Calculated properties

We ran PBEsol on CdV2O6 in #12 and found that its volume is 14 Å³/atom. When CdV2O6 (C2/m) is measured, the volume is 12.01 Å³/atom (diffraction).
We ran PET-OMat-S (machine-learned potential) on SnPb3 in #225 and found that its lowest optical phonon at the zone centre (negative if imaginary) is 52.21 cm⁻¹.
We ran rev-vdW-DF2 on WMoS4 in P-6m2 and found that its energy of formation is -1.0 eV/atom.
When chalcopyrite CdGeAs2 (+1.5% biaxial strain in the (001) plane) is calculated with PBEsol, the energy relative to the unstrained cell is 2.576 meV/atom and the mean in-plane stress, positive in tension is 1.116 GPa.
We ran PBE on cubic NdCoO3 (remark: not the ground state) and found that its net moment is 0.9 μB/atom.
We ran PET-OMat-S+D3(BJ) (machine-learned potential) on ScGaO3 in #12 (-1% uniaxial strain along [100]) and found that its volume is 12 Å³/atom.
We ran PBEsol on MgCuPCl in #25 (+1.5% uniaxial strain along [100]) and found that its density of states within about 0.2 eV of the Fermi level is 0.272 states/eV per atom and its mean Fermi velocity is 4.620 10⁵ m/s.
We ran PBE on Dy6Co2Ga in #71 and found that its volume is 24 Å³/atom.